Sr2Pd4ZnGe3 (space group P-4m2) by r2SCAN => E_form -0.71 eV per atom
MnMoCo2Ni4 (space group P4/mmm), 2/2 superlattice by PBEsol => E_form -0.03 eV per atom
RbKCdO2 (space group I4mm) by r2SCAN => E_form -1.22 eV per atom
ordered Na2Si0.5Ge0.5O3 (space group Cm), 1/1 superlattice by MACE-MPA-0 (machine-learned potential) => E_form -2.21 eV per atom
ordered AlAs0.5P0.5 (space group P-6m2), 1/1 superlattice by HSE06 => E_form -0.37 eV per atom
LuHfMnNi2 (space group Pmmm), 1 + 1 superlattice by r2SCAN => E_form -0.35 eV per atom
Nb4MoCo3 (space group P4/mmm) by PET-OMat-S (machine-learned potential) => E_form -0.03 eV per atom
Ni3Sn (space group P6_3/mmc) by PET-OMat-S (machine-learned potential) => E_form -0.18 eV per atom; vs experiment: formation enthalpy -0.243 eV per atom
D022 NbAl3 (space group I4/mmm) by SCAN+rVV10 (remark: doubtful: it includes the strain energy of another functional's geometry) => E_form -0.47 eV per atom
Sc2AuCd (space group P4/mmm) by HSE06 => E_form -0.61 eV per atom
BaSr2TeSe2 (space group Cc) by MACE-MPA-0+D3(BJ) (machine-learned potential) => E_form -1.98 eV per atom
CdTiAl2 (space group P4/mmm) by RPA@r2SCAN => E_form -0.23 eV per atom
TaFe2Ni2Zn (space group Imm2), 1/1 superlattice by r2SCAN (remark: doubtful) => E_form -0.06 eV per atom
V2CoIrNi2Si6 (space group Pc), 2/2 superlattice by rMS-RPBEl (remark: doubtful: it includes the strain energy of another functional's geometry) => E_form -0.41 eV per atom
ordered Hg0.5Cd0.5S (space group Cm) by PET-MAD-S 1.6 (machine-learned potential) => E_form -0.53 eV per atom
RbAlAs (space group C2/m) by MS1 (remark: doubtful: it includes the strain energy of another functional's geometry) => E_form -0.52 eV per atom
Hf3N (space group R-3c) by SCAN+rVV10 (remark: doubtful: it includes the strain energy of another functional's geometry) => E_form -1.08 eV per atom
MnCoNi2 (space group P4/mmm) by TM => E_form -0.06 eV per atom
Cs2Tl2NiPdSe4 (space group Pmn2_1), 2/2 superlattice by r2SCAN+rVV10 => E_form -0.69 eV per atom
MoCr5 (space group Cmmm) by BEEF-vdW (remark: doubtful: it includes the strain energy of another functional's geometry) => E_form 0.08 eV per atom
ordered Ta1.5Nb1.5Zn (space group R-3), 2/2 superlattice by PBEsol => E_form 0.04 eV per atom
Nb2CoIrSi2 (space group P-4m2), 2 + 2 superlattice by PET-OMat-S (machine-learned potential) => E_form -0.62 eV per atom
Y3ZrRh4 (space group P4/mmm) by PBEsol => E_form -0.81 eV per atom
Li2CaPH (space group Cmcm) by SevenNet-0 (machine-learned potential) => E_form -0.72 eV per atom